| formula | symmetry | case | functional | remark | result | measured |
|---|---|---|---|---|---|---|
| PNO2F6 | C2/m | - | SevenNet-0+D3(BJ) (machine-learned potential) | - | V/N 12.2 Å³/atom | - |
| Hf6Ga2C | P4/mmm | - | MACE-MPA-0 (machine-learned potential) | - | incompressibility 138 GPa | - |
| PtPdAgSb | F-43m | - | GGA-PBEsol | - | incompressibility 160 GPa | - |
| KNa4CuO2Se | P4/mmm | - | r2SCAN+rVV10 | - | hole effective mass (harmonic mean over directions) 2.041 m0 | - |
| Zr4GaGeC2 | P-6m2 | - | GGA-PBEsol | without LO-TO splitting | highest-frequency Γ mode without LO–TO splitting 577 1/cm | - |
| La2CuBiS5 | Ima2 | - | r²SCAN | - | hole effective mass (harmonic mean over directions) 1.594 m0 | - |
| L10 FePt | - | - | r²SCAN | - | V/N 13.9 Å³/atom | volume 13.80 Å³/atom (diffraction) |
| MgAg2SiSe4 | I-42m | - | vdW-DF-cx | without LO-TO splitting | highest-frequency Γ mode without LO–TO splitting 408 1/cm | - |
| LiScAlBiO6 | R3 | -1.5% uniaxial strain along [1-100] | r2SCAN+SOC | - | E(ε) − E(0) 1.520 meV atom⁻¹; axial stress under uniaxial loading (tensile positive) -2.978 GPa | - |
| Zr3Ti3Zn2Si | P-62m | - | PET-OMAD-S (machine-learned potential) | - | formation energy from the elements -0.36 eV per atom | - |
| rock salt TiC | - | ε_[110] = +0.5%, uniaxial | DFT-LDA | without LO-TO splitting | highest-frequency Γ mode without LO–TO splitting 555 1/cm | - |
| MgCdTe2 | P-4m2 | - | PBEsol+D3 | - | V/N 33.2 Å³/atom | - |
| W2SO5 | P4mm | +1.5% (110) biaxial strain | HSE | doubtful: two programs disagree under PBEsol | wavenumber of the lowest-lying optical phonon at the Brillouin zone centre (negative if imaginary) -129.3 1/cm | - |
| RbYS2 | P63/mmc | - | DFT-LDA | - | wavenumber of the lowest-lying optical phonon at the Brillouin zone centre (negative if imaginary) 51.49 1/cm | - |
| MgSi2 | R-3m | - | r²SCAN | - | ρ0λ within the basal plane 24.78 10⁻¹⁶ Ω m²; ρ × λ parallel to the c axis 12.70 10⁻¹⁶ Ω m² | - |
| LaGaSe2 | R-3m | - | r²SCAN | without LO-TO splitting | highest-frequency Γ mode without LO–TO splitting 158 1/cm | - |